Simulation summary

Hg<sub>3</sub>Cd<sub>4</sub>Te<sub>6</sub>I<sub>2</sub>(11-20) surface in P3m1 by r2SCAN+rVV10 -> VBM depth below vacuum 5.5 eV
Fe<sub>2</sub>RhPd in I4/mmm by r2SCAN -> cell volume per atom 14 Å³ per atom
LuCr<sub>2</sub>Mo<sub>5</sub>O<sub>12</sub> in P1 by r2SCAN+U -> volumetric mass density 6.78 g/cm^3, decomposition energy ΔE<sub>d</sub> (compound minus competing phases) 44 meV per atom
Li<sub>5</sub>Fe<sub>4</sub>Co<sub>2</sub>As<sub>6</sub> in Pmm2 by r2SCAN -> maximum atomic magnetic moment μ<sub>max</sub> 3.01 μ_B, μ_0M_s 0.00 T
CdCo<sub>3</sub>S<sub>4</sub> in P3m1 by r2SCAN+rVV10 -> formation energy from the elements -0.5 eV per atom
L21 Cu<sub>2</sub>CoSn by r2SCAN -> formation energy from the elements 0.2 eV per atom
Zr<sub>2</sub>(BO<sub>4</sub>)(PO<sub>4</sub>) in I-4 by r2SCAN -> cell volume per atom 9 Å³ per atom
SiS3 in P1, no spin by r2SCAN+rVV10 -> volumetric mass density 1.97 g/cm^3, cohesive energy per atom 4.06 eV per atom
MgCu in Pm-3m by r2SCAN -> volumetric mass density 4.81 g/cm^3, decomposition energy ΔE<sub>d</sub> (compound minus competing phases) 50 meV per atom, cohesive energy per atom 2.86 eV per atom, N(E<sub>F</sub>) 0.28 per eV per atom
BaCaSn<sub>2</sub>Sb<sub>4</sub> in Pmc2<sub>1</sub> by r2SCAN -> volumetric mass density 5.67 g/cm^3, decomposition energy ΔE<sub>d</sub> (compound minus competing phases) 35 meV per atom, cohesive energy per atom 3.20 eV per atom, N(E<sub>F</sub>) 0.14 per eV per atom
Cu<sub>2</sub>MoO<sub>5</sub> in P2<sub>1</sub>/c by r2SCAN+U -> maximum atomic magnetic moment μ<sub>max</sub> 0.58 μ_B, μ_0M_s 0.00 T, ferromagnetic stabilization energy relative to the lowest competing magnetic order -61 meV per magnetic atom
Zn<sub>2</sub>InN in P3 by r2SCAN -> net magnetization 0.0 μB/atom
MnPdGe<sub>2</sub> in P2<sub>1</sub>/m by r2SCAN -> formation energy from the elements -0.3 eV per atom
RbBC<sub>8</sub>(0 1 0) surface in Pm by r2SCAN+rVV10 -> surface energy 0.4 J/m^2
copper metasilicate (CuSiO<sub>3</sub>) in Cmc2<sub>1</sub> by r2SCAN+U -> cell volume per atom 12 Å³ per atom; vs measured: CuSiO3 (R-3): volume 15.50 Å³/atom (diffraction)
YZnON(11-20) surface in P3m1 by r2SCAN -> surface energy 1.4 J/m^2
NaCdBi(1 0 0) surface in Pnma by r2SCAN+rVV10 -> surface energy 0.4 J/m^2
Sr<sub>2</sub>CoPdO<sub>4</sub> in P2/m by r2SCAN+U -> net magnetization 0.0 μB/atom
In2BiSe in R-3m, no spin by r2SCAN+rVV10 -> formation energy from the elements -0.2 eV per atom
Hg2Te in P6/mmm by r2SCAN+rVV10 -> formation energy from the elements 0.1 eV per atom
ordered Zr<sub>0.5</sub>Ti<sub>0.5</sub>O<sub>2</sub> in P2<sub>1</sub>/c by r2SCAN -> volumetric mass density 4.99 g/cm^3, decomposition energy ΔE<sub>d</sub> (compound minus competing phases) 32 meV per atom, cohesive energy per atom 7.13 eV per atom; vs measured: Zr0.5Ti0.5O2 (orthorhombic, Pbcn): density 5.15 g/cm³ (theoretical density from unit cell)
CuRhS<sub>2</sub> in P3m1 by r2SCAN -> cell volume per atom 16 Å³ per atom
Cs<sub>3</sub>Ba<sub>2</sub>SrBi<sub>3</sub>(1 0 0) surface in Amm2 by r2SCAN+rVV10 -> surface energy 0.4 J/m^2
TaGa<sub>2</sub>Ge<sub>2</sub> in Pmma by r2SCAN -> volumetric mass density 8.70 g/cm^3, decomposition energy ΔE<sub>d</sub> (compound minus competing phases) 74 meV per atom, cohesive energy per atom 4.36 eV per atom, N(E<sub>F</sub>) 0.20 per eV per atom